Calculated properties

Within MS2, tetragonal SrNi2B2N (space group I4/mmm) (on the lattice of SrRh2B2N) is found to have a mean density of states in a window of roughly ±0.2 eV centred on EF of 0.563 states/eV per atom. Measurements on unstrained MgGeO3 (Pbca) find an optical gap of 5.68 eV (polycrystal, 295 K, diffuse reflectance). Within HLE17, post-perovskite MgGeO3 (space group Cmcm) (+0.75% uniaxial strain along [010]) is found to have a calculated VBM–CBM gap of 3.26 eV. tetragonal TiRu3C2N2 (space group I4/mmm) was studied in hybrid DFT (HSE06), where its calculated VBM–CBM gap equals 0.00 eV. BeMg3Te2S2 (space group Cm) was studied in DFT-PBEsol, where its E_f equals -0.92 eV per atom. Within DFT (r2SCAN), rhombohedral Ag2BaGeCl6 (space group R3) (remark: without LO-TO splitting) is found to have a maximum zone-center phonon frequency (no LO-TO splitting) of 237 1/cm. Within r2SCAN+D4, triclinic Ag2LiInBr2Cl4 (space group P1) (on the lattice of Na2LiInBr2Cl4) is found to have a direction-averaged optical dielectric constant of 3.454 and a direction-averaged n(0) of 1.858. rhombohedral Cd4Zn3S6Se (space group R3m) (at 4 GPa) was studied in r2SCAN0, where its calculated lowest direct bandgap equals 2.831 eV. NaCdP (space group P4/nmm) was studied in DFT-PBEsol (remark: doubtful: the gap is so narrow that the bands may be inverted), where its harmonic average of the effective mass of holes over crystal directions equals 0.090 m_0. trigonal InAl2BP4 (space group P3m1) was studied in HISS, where its calculated lowest direct bandgap equals 1.234 eV. Within DFT (r2SCAN), ScZrN2 (space group P4/mmm) (-1.5% uniaxial strain along [110]) is found to have an avg. transverse strain εT of 0.276 %. orthorhombic Fe6Al3VSi2 (space group Cmmm) was studied in OFR2, where its E_f equals -0.46 eV per atom. Within DFT-PBEsol, monoclinic Mn3PdPt2Ni6 (space group C2/m) is found to have a V/N of 12.1 Å^3/atom. Within PET-MAD-S 1.6 (machine-learned potential), orthorhombic GaIn2P3 (space group Imm2) is found to have a B0 of 69 GPa. Within DFT (LDA), cubic PbTiO3 (space group Pm-3m) (on the lattice of PbWO3) is found to have a calculated VBM–CBM gap of 1.55 eV. Within r2SCAN+D3(BJ), MgP2O6 (space group C2/m) is found to have an E_f of -2.37 eV per atom. Within mBJ, monoclinic Li2SnO3 (space group C2/c) is found to have a calculated VBM–CBM gap of 4.26 eV. Within DFT-PBEsol, scheelite-type LuVO4 (space group I41/a) (-2.4% biaxial strain in the (110) plane) is found to have a minimum optical phonon frequency ω_min at the Γ point (imaginary modes negative) of 112.0 1/cm, a direction-averaged optical dielectric constant of 5.503 and a direction-averaged n(0) of 2.346. rhombohedral K3WO3F3 (space group R3) was studied in CHGNet 0.3.0 (machine-learned potential), where its B0 equals 24 GPa. monoclinic GaAl3PAs3 (space group Cm) (-1% biaxial strain in the (010) plane) was studied in GFN1-xTB (tight binding), where its V/N equals 21.7 Å^3/atom. orthorhombic PdNi3Si4 (space group Amm2) (+2% biaxial strain in the (100) plane) was studied in DFT-PBEsol, where its mean density of states in a window of roughly ±0.2 eV centred on EF equals 0.291 states/eV per atom, its energy relative to the unstrained structure equals 5.219 meV atom⁻¹ and its average in-plane normal stress (+ tensile, − compressive) equals 3.396 GPa. Within DFT (LDA), monoclinic PbCdSn2Se4 (space group P2/m) is found to have a V/N of 25.1 Å^3/atom. Al3GaS4Te2 (space group Cm) was studied in DFT-PBEsol, where its calculated VBM–CBM gap equals 1.89 eV. Experimentally, AgCNS (C2/c) at ambient pressure has a volume of 17.71 Å³/atom (diffraction). AgCNS (space group C2/c) (at 4 GPa) was studied in DFT (r2SCAN), where its V/N equals 15.8 Å^3/atom. monoclinic Cu2GeSTe2 (space group Cm) was studied in PET-OMAD-S (machine-learned potential), where its highest Γ-point phonon frequency of the simulation cell equals 303.5 1/cm.